Benchmark for pyrochroite (Mn(OH)2) (P-3m1)

### Volume
| source | value | notes |
|---|---|---|
| measured | 8.20 Å³/atom | 300 K, diffraction |
| DFT-PBE | 9.37 Å³/atom | calculated |

### Formation energy
| source | value | notes |
|---|---|---|
| measured | -695 kJ/mol, or -1.44 eV/atom | formation enthalpy, 298 K |
| measured | -163.4 kcal/mol, or -1.417 eV/atom | formation enthalpy, 298 K |
| measured | -695.4 kJ/mol, or -1.441 eV/atom | formation enthalpy, 298 K, precipitated |
| DFT-PBE | -1.093 eV/atom | calculated |

### Density
| source | value | notes |
|---|---|---|
| measured | 3258 kg/m³, or 3.258 g/cm³ | trigonal, 286 K |
| measured | 3.25 g/cm³ | pyrochroite |
| measured | 3.26 g/cm³ | 298 K |
| measured | 3.3 g/cm³ | pyrochroite |
| DFT-PBE | 3.15 g/cm³ | calculated |